Computed values

K2MgNiF6 [P4/mmm] was studied in r2SCAN+rVV10, where its calculated density equals 3.64 g/cm3, its energy relative to competing phases equals 1 meV atom⁻¹ and its E_coh equals 4.54 eV atom⁻¹.

Si₃B₄O₁₂ [R3] was studied in DFT-r2SCAN, where its net magnetic moment μ equals 0.00 Bohr magnetons per atom.

KAlF4 [P4/mbm] was studied in DFT-r2SCAN, where its theoretical minimum direct band gap equals 8.21 eV.

Pd₃Se₂S₄ [C2/c] was studied in DFT-HSE06, where its theoretical minimum direct band gap equals 1.98 eV.

Within DD-RSH-CAM, hexagonal Li3P [P63/mmc] is found to have a theoretical band gap Eg of 1.67 eV.

Within r2SCAN+rVV10, AcTh₂PS₄ [P2₁2₁2₁] is found to have a first-stage gravimetric sulfur release capacity of 1.9 %.

Ca₃WO₆ [R-3] was studied in DFT-r2SCAN, where its calculated density equals 4.79 g/cm3 and its E_coh equals 6.19 eV atom⁻¹.

Within r2SCAN+rVV10, LaTeF [P4/nmm] is found to have an energy relative to competing phases of 44 meV atom⁻¹.

Within DFT-PBE, CdTa₂O₆ [P2₁/c] is found to have an atomic volume of 12.9 Å^3/atom.

LiFePdF₆ [R3] was studied in r2SCAN+U, where its formation enthalpy equals -2.34 eV atom⁻¹.

La₂GeBr₂ [P-3m1] was studied in r2SCAN+rVV10, where its net magnetic moment μ equals 0.00 Bohr magnetons per atom.

Within DFT-r2SCAN, LaPd₂O₄ [I4₁/a] (remark: the magnetic order is undecided) is found to have a net magnetic moment μ of 0.07 Bohr magnetons per atom.

MnCrO₄ [Cmcm] was studied in DFT-r2SCAN, where its formation enthalpy equals -1.98 eV atom⁻¹.

AgSn2P2 [R-3m] was studied in rev-vdW-DF2, where its formation enthalpy equals 0.07 eV atom⁻¹.

La₂CuAlO₆ [R-3] was studied in DFT-r2SCAN, where its calculated density equals 6.82 g/cm3, its energy relative to competing phases equals 51 meV atom⁻¹ and its E_coh equals 6.13 eV atom⁻¹.

Na2MnF4 [P-3] was studied in DFT-r2SCAN (remark: the magnetic order is undecided), where its net magnetic moment μ equals 0.24 Bohr magnetons per atom.

Within DFT-r2SCAN, YClF2 [Cmcm] is found to have a net magnetic moment μ of 0.00 Bohr magnetons per atom.

Within DFT-r2SCAN, UNiAs2 [P4/nmm] is found to have a net magnetic moment μ of 0.00 Bohr magnetons per atom.

Within DFT-r2SCAN, TlLuS₂ [P-3m1] is found to have a net magnetic moment μ of 0.00 Bohr magnetons per atom.

Within DFT-r2SCAN, YbYGa₄ [P6/mmm] is found to have a rigidity modulus of 53 GPa and a Young's modulus (Y) of 126 GPa.

CdMoO₃(SeO₃) [P2₁] was studied in r2SCAN+rVV10, where its formation enthalpy equals -1.54 eV atom⁻¹.

Within DFT-HSE06, BaBe2P2 [I4/mmm] is found to have a net magnetic moment μ of 0.00 Bohr magnetons per atom.

Within DFT-PBE, XA-type Fe₂CoSi is found to have a formation enthalpy of -0.36 eV atom⁻¹.

Within PBEsol+DMFT at 600 K with a fixed double counting, paramagnetic, Ni₂TiS₄ [C2/m] (double counting: fixed, kelvin: 600) is found to have an Eg (DMFT, paramagnetic) of 0.0 eV, a DFT+DMFT mass enhancement factor of 1.7, a Sommerfeld coefficient γ per formula unit from DMFT of 20.8 mJ/(mol K²), a max. long-lived local moment mz (DMFT, PM phase) of 0.4 μ_B and a largest DMFT instantaneous local moment m_inst along the spin quantisation axis of 1.51 μ_B.

KCrF₄ [Cmc2₁] was studied in DFT-PBE, where its theoretical band gap Eg equals 1.66 eV.

Within DFT-r2SCAN, CaCo₂ [Fd-3m] is found to have a maximum local magnetic moment of 1.80 μ_B, a magnetization of 0.70 T, a magnitude of the spin polarization at the Fermi level of 63 % and an energy of the lowest non-ferromagnetic order relative to the ferromagnetic state of 66 meV per magnetic atom.

Cs₂SbBr₆ [R-3m] was studied in DFT-HSE06, where its theoretical band gap Eg equals 0.00 eV.

cubic elpasolite Cs₂KYF₆ was studied in DFT-r2SCAN, where its calculated density equals 4.01 g/cm3, its energy relative to competing phases equals -20 meV atom⁻¹ and its E_coh equals 4.76 eV atom⁻¹.

When LiB3O5 (Pna21) is measured, the volume is 8.91 Å³/atom (273 K, diffraction). LBO (LiB₃O₅) was studied in DFT-HSE06, where its atomic volume equals 8.9 Å^3/atom.

Within DFT-r2SCAN, α-NaFeO2-type KBiS₂ is found to have a high-frequency dielectric constant ε∞ (r2SCAN) of 6.93.

Within DFT-r2SCAN, SrNiPd4As3 [Cmcm] is found to have a net magnetic moment μ of 0.00 Bohr magnetons per atom.

Bi₂ICl [C2/m] was studied in DFT-HSE06, where its theoretical band gap Eg equals 1.24 eV.